We ran DFT (LDA) on GeSi7C7Sn (P3m1) (+1% uniaxial strain along [0001], other dimensions held) and found that its density of states within about 0.4 eV of the Fermi level is 0.147 states/eV per atom, its energy relative to the unstrained cell is 1.580 meV/atom and its uniaxial stress, positive in tension is 4.356 GPa.
We ran DFT (r2SCAN) on a sheet of ZrSSe (+1.5% biaxial strain in its plane) and found that its mean distance to the nearest neighbour is 2.624 Å, its height between the outermost atoms is 2.942 Å, its shortest distance from Zr to its first shell of neighbours is 2.580 Å and its longest distance from Zr to its first shell of neighbours is 2.713 Å.
When Ga1 N1 (+1.5% biaxial strain in the (0001) plane) is calculated with vdW-DF2, the energy relative to the unstrained cell is 5.561 meV/atom and the mean in-plane stress, positive in tension is 4.638 GPa.
We ran PBE+D3(BJ) on Nb1 S4 W1 (P$\bar{6}$m2) and found that its density is 6.228 g/cm³, its mean distance to the nearest neighbour is 2.435 Å, its lattice constant a is 3.224 Å, its lattice constant c is 11.99 Å and its mean distance from the Nb site to its 6 nearest neighbours is 2.449 Å.
When Ba2 F12 Ta1 Y1 (C222) (-1% uniaxial strain along [010]) is calculated with DFT-PBEsol, the lattice constant a is 7.716 Å, the lattice constant b is 11.27 Å, the lattice constant c is 5.630 Å, the density is 5.239 g/cm³, the mean distance to the nearest neighbour is 2.134 Å and the shortest distance from Ba to its first shell of neighbours is 2.609 Å.
We ran DFT-PBE on Fe1 Ni2 Pt1 (Fm$\bar{3}$m) (remark: doubtful: a missing or small moment may come from starting with too little spin, or none) and found that its density of states within about 0.2 eV of the Fermi level is 2.349 states/eV per atom and its mean Fermi velocity is 1.761 10⁵ m/s.
We ran DFT-PBE on Ir1 O4 Pt1 (Pmmm) (-1% biaxial strain in the (001) plane) and found that its longest distance from Pt to its first shell of neighbours is 2.020 Å and its strain normal to the (001) plane is 0.577 %.
We ran HSE06@PBE on W2MoO9 (Cmmm) (+1% biaxial strain in the (001) plane) and found that its calculated smallest direct gap is 2.527 eV.
We ran PET-MAD-S 1.6 (machine-learned potential) on a two-dimensional crystal of Hf1 Se2 Sn1 Te2 (-3% biaxial strain in its plane) and found that its energy relative to the unstrained cell is 15.76 meV/atom and its mean in-plane stress, positive in tension is -1.986 N/m.
When a sheet of PtMoSeTe3 is calculated with DFT (r2SCAN), the density of states within about 0.2 eV of the Fermi level is 0.635 states/eV per atom.
When rock-salt NaCl (Fm-3m) is calculated with GW (G0W0@LDA), the calculated band gap is 8.00 eV. In experiments on NaCl (Fm-3m), the band gap is 8.97 eV.
We ran DFT-PBE on Ge1 Li2 O6 Te1 (R3) (-1.5% biaxial strain in the (11-20) plane, other dimensions held) and found that its mean in-plane stress, positive in tension is -5.816 GPa.
When Pb1 Si1 (I$\bar{4}$m2) is calculated with CHGNet 0.3.0 (machine-learned potential) (remark: doubtful: it relaxed to a cell whose proportions differ from the given one's by over 8%), the volume is 26.2 Å³/atom.
We ran PET-MAD-S 1.6 (machine-learned potential) on Mo1 N2 W1 (P$\bar{3}$m1) (remark: doubtful: the cells may differ in a second way, such as a distortion that only some of them made, so their differences needn't come from the stated change) and found that its energy relative to the Cm order is 36.11 meV/atom.
When wurtzite MgTe (-3.6% biaxial strain in the (0001) plane, other dimensions held) is calculated with DFT-PBEsol, the calculated band gap is 2.60 eV. When unstrained MgTe (β, wurtzite, P63mc) is measured, the band gap is 3.49 eV (direct).
When S (P3$_{1}$21) is calculated with PBE+D3(BJ) (remark: without LO-TO splitting), the highest zone-center phonon is 464 cm-1. Experiment gives S (orthorhombic (rhombic), Fddd) a highest zone-centre phonon of 477 cm⁻¹ (100 K, Raman-active Ag internal mode, Raman scattering).
We ran DFT-PBEsol on Co1 Ni1 Ru2 Si8 (R$\bar{3}$m) and found that its calculated band gap is 0.00 eV.
We ran rev-vdW-DF2 on Ga2 Ge2 Te5 (P$\bar{3}$m1) (-0.8% biaxial strain in the (0001) plane) and found that its strain normal to the (0001) plane is 0.903 %.
We ran PET-OMat-S (machine-learned potential) on a sheet of GeSe (+3% uniaxial strain along a shortest lattice vector, other dimensions held) and found that its energy relative to the unstrained cell is 4.687 meV/atom and its uniaxial stress, positive in tension is 1.125 N/m.
We ran HSE06@PBE on Cd2 S1 Se2 Zn1 (Cm) and found that its calculated smallest direct gap is 1.622 eV.
We ran PET-OMat-S (machine-learned potential) on orthorhombic LaScO$_{3}$ (+1.5% uniaxial strain along [001]) and found that its volume is 13.6 Å³/atom. When unstrained LaScO3 (Pnma) is measured, the volume is 13.31 Å³/atom (diffraction).
When monoclinic NiWO$_{4}$ (+1% uniaxial strain along [100]) is calculated with DFT (r2SCAN) (remark: not the ground state), the lattice constant a is 4.628 Å, the lattice constant b is 5.639 Å, the lattice constant c is 4.892 Å, the density is 7.972 g/cm³, the mean distance to the nearest neighbour is 1.875 Å and the shortest distance from O to its first shell of neighbours is 1.802 Å. When NiWO4 (P2/c) is measured, a = 4.599, b = 5.661, c = 4.907 Å (powder, on the paper's own axes).
When Lu1 O6 Pb2 Ta1 (R3) is calculated with DFT-PBE, the electron effective mass is 1.03 m_e.
We ran DFT-PBE on Fe1 H1 Se2 (Pnnm) (+2% biaxial strain in the (001) plane) and found that its magnetic moment is 0.26 μB/atom.
We ran DFT-PBE on NiAs-type CrAs and found that its density of states within about 0.2 eV of the Fermi level is 0.582 states/eV per atom, its mean Fermi velocity is 3.861 10⁵ m/s, its spin polarisation near the Fermi level is 22.90 % and its largest spin moment on one atom is 2.261 μB. Experiment gives CrAs (MnP type, Pnma) an ordered moment of 1.7 μB (for Cr, double helical order).
We ran DFT-PBEsol on Hf1 N2 V1 (P4/mmm) and found that its elastic Debye temperature is 608.9 K.
We ran DFT (r2SCAN) on Ge1 Hf2 O8 Sn1 (Cmmm) (-1.5% biaxial strain in the (010) plane) and found that its lattice constant a is 6.529 Å, its lattice constant b is 6.729 Å, its lattice constant c is 6.152 Å, its density is 8.310 g/cm³, its mean distance to the nearest neighbour is 1.947 Å and its shortest distance from Hf to its first shell of neighbours is 2.025 Å.
We ran DFT-PBE on ZrNiP (P-62m) and found that its volume is 14.4 Å³/atom.
When Mn1 Re1 Sb4 Sr2 (I$\bar{4}$m2) is calculated with PET-OMat-S (machine-learned potential) (remark: without LO-TO splitting), the highest zone-center phonon is 213 cm-1.
We ran PBEsol+D3 on CuAu-I GaAlAs$_{2}$ (-1% biaxial strain in the (001) plane) and found that its hole mass (harmonic mean over directions) is 0.133 m_e.
When Ga2Al2Se3S (P3m1) (at 1.5 GPa) is calculated with HSE06@PBE, the calculated smallest direct gap is 2.427 eV.
We ran DFT (LDA) on In1 Li1 (Pm$\bar{3}$m) and found that its density of states within about 0.2 eV of the Fermi level is 0.275 states/eV per atom and its mean Fermi velocity is 12.62 10⁵ m/s.